Calculations on strontium hexaboride (Pm-3m) with r²SCAN yield a longitudinal speed of sound in a polycrystal of 9.519 km/s, a transverse speed of sound in a polycrystal of 5.888 km/s and an elastic Debye temperature of 882.9 K. As measured, it has a Debye temperature of 889 K.
Calculations on PtMo2Se2Te4 (P-6m2) ((0001) biaxial strain, ε = +1%) with r²SCAN+rVV10 yield a computed band gap of 0.00 eV.
With r²SCAN, we obtain for ordered VS0.5Se1.5 (Pmn21) (remark: doubtful: it includes the strain energy of another functional's geometry) a formation energy of -0.89 eV/atom.
Calculations on Li2Sn2Se3 (C2/m) with PET-MAD-S 1.6 (machine-learned potential) yield a bulk modulus of 23 GPa.
With GAM, we obtain for Pb2Bi2S7 (Imma) a volume of 28.6 Å³/atom.
With GGA-PBEsol, we obtain for Ir4CoAl5 (P4/mmm) ((001) biaxial strain, ε = -1.2%) a magnetic moment of 0.00 μB/atom.
With MACE-MPA-0 (machine-learned potential), we obtain for Mg4GaPb (Imma) a formation energy of -0.07 eV/atom.
Calculations on Li2BaGeSTeSe2 (Cm) with AM05 yield a computed band gap of 1.03 eV.
With r²SCAN, we obtain for VPd6Au2 (C2/m) a magnetic moment of 0.21 μB/atom.
With GGA-PBEsol, we obtain for CaNi2AlIn (I-4m2) a computed band gap of 0.00 eV.
With r²SCAN, we obtain for Zn3NbAu4 (P4/mmm) (remark: without LO-TO splitting) a highest zone-center phonon of 187 cm-1.
Calculations on Li3VO4 (P2/c) (-1% uniaxial strain along [010]) with HSE yield a longest distance from V to its first shell of neighbours of 1.847 Å and a mean transverse strain of 0.173 %.
Calculations on TiSnTaS6 (P3m1) (on the lattice of TiSnTaSe6) with r²SCAN+D3(BJ) yield a density of states within about 0.2 eV of the Fermi level of 0.413 states/eV per atom.
With HSE, we obtain for Hf5C4O (R-3m) (uniaxial [11-20] strain of -3%, laterally clamped) a computed band gap of 0.00 eV.
With SCAN, we obtain for AgMnS2 (R3m) (lattice parameters set to AgMnSe2 values) a density of states within about 0.2 eV of the Fermi level of 0.409 states/eV per atom, a mean Fermi velocity of 2.920 10⁵ m/s, a spin polarisation near the Fermi level of 100 % and a largest spin moment on one atom of 3.923 μB.
Calculations on beryllium nitride (P63/mmc) ((0001) biaxial strain, ε = -1.5%) with HSE yield a volume of 6.6 Å³/atom. When unstrained Be3N2 (Ia-3) is measured, the volume is 6.75 Å³/atom (diffraction).
Calculations on TiMo4 (C2/m) with AM05 yield a density of states within about 0.2 eV of the Fermi level of 0.617 states/eV per atom.
With LDA, we obtain for NaOsBr6 (R-3m) (at 1 GPa) a density of states within about 0.2 eV of the Fermi level of 0.969 states/eV per atom, a spin polarisation near the Fermi level of 10.01 % and a largest spin moment on one atom of 0.990 μB.
With GGA-PBEsol, we obtain for NbGeO4 (I-4) a density of states within about 0.2 eV of the Fermi level of 0.551 states/eV per atom, an elastic constant C11 of 7.41 GPa, an elastic constant C12 of 12.67 GPa, an elastic constant C13 of 8.93 GPa, an elastic constant C33 of 28.95 GPa and an elastic constant C44 of 3.12 GPa.
Calculations on dehydroxylated pyrophyllite (Al2Si4O11) with rev-vdW-DF2 yield a hole mass (harmonic mean over directions) of 4.041 m_e.
With MACE-MPA-0 (machine-learned potential), we obtain for Nb7Ge (I4/mmm) (remark: without LO-TO splitting) a highest zone-center phonon of 210 cm-1.
Calculations on Ce3ZnN (P4/mmm) with SevenNet-0 (machine-learned potential) (remark: doubtful: it relaxed to a cell whose proportions differ from the given one's by over 8%) yield a lowest optical phonon at the zone centre (negative if imaginary) of 74.87 cm⁻¹.
With r²SCAN+D3(BJ), we obtain for C4H9PO4S (Pc) a formation energy of -0.51 eV/atom.
Calculations on In5AlP4As2 (P3m1) with r²SCAN yield a formation energy of -0.41 eV/atom.